Computed values

- cubic VNi$_2$Si in Fm-3m, No. 225: GGA-PBEsol average volume per atom 11 Å³ per atom
- YCrGe3 in P63/mmc, no spin: GGA-PBEsol average volume per atom 17 Å³ per atom
- tetragonal LiScO$_2$ (lithium scandate) in I4$_1$/amd, No. 141: MACE-MPA-0+D3(BJ) (machine-learned potential) average volume per atom 10 Å³ per atom
- Li2HfMoO6 in R3, +0.8% biaxial strain in the (0001) plane: revPBE average volume per atom 12 Å³ per atom
- Y2GaInN4 in I-4m2: PET-MAD-S 1.6 (machine-learned potential) average volume per atom 13 Å³ per atom
- Hf2Ti2C3N in R3m, at 12 GPa: optB88-vdW average volume per atom 11 Å³ per atom
- trigonal CrZrHfN$_3$ in P3m1, No. 156: PET-OMat-S (machine-learned potential) average volume per atom 11 Å³ per atom
- cubic Ti$_3$CoSi$_8$ in Pm-3m, No. 221: GGA-PBE average volume per atom 17 Å³ per atom
- tetragonal Sr$_3$HfTiO$_7$ in I4mm, No. 107, -2.4% uniaxial strain along [100]: PET-OMAD-S (machine-learned potential) average volume per atom 13 Å³ per atom
- tetragonal ZrSi$_5$N$_8$ in I-4, No. 82: GGA-PBEsol average volume per atom 11 Å³ per atom
- hexagonal yttrium orthoaluminate in P6$_3$/mmc, No. 194, +1.5% biaxial strain in the (11-20) plane: PET-OMat-S (machine-learned potential) average volume per atom 12 Å³ per atom; vs experiment: unstrained YAlO3 (P63/mmc): volume = 12.34 Å³/atom (diffraction)
- MgSnO2 in P4mm, at 4 GPa: PBE+D3(BJ) average volume per atom 15 Å³ per atom